First-principles data

Experiment gives Rh3NdB (Pm-3m) a saturation moment per atom of 0.46 μB (polycrystal, magnetization at 2 K in 120 kOe). Calculations on perovskite-type Rh$_3$NdB with r²SCAN (remark: 4f moments left out; the magnetic order is undecided) yield a maximum atomic magnetic moment μ$_{max}$ of 0.22 Bohr magnetons, a saturation magnetization of 0.10 T, a modulus of the electron spin polarization P(E$_F$) of 16 % and an energy change from FM to the most stable non-FM ordering of 3 meV per magnetic atom.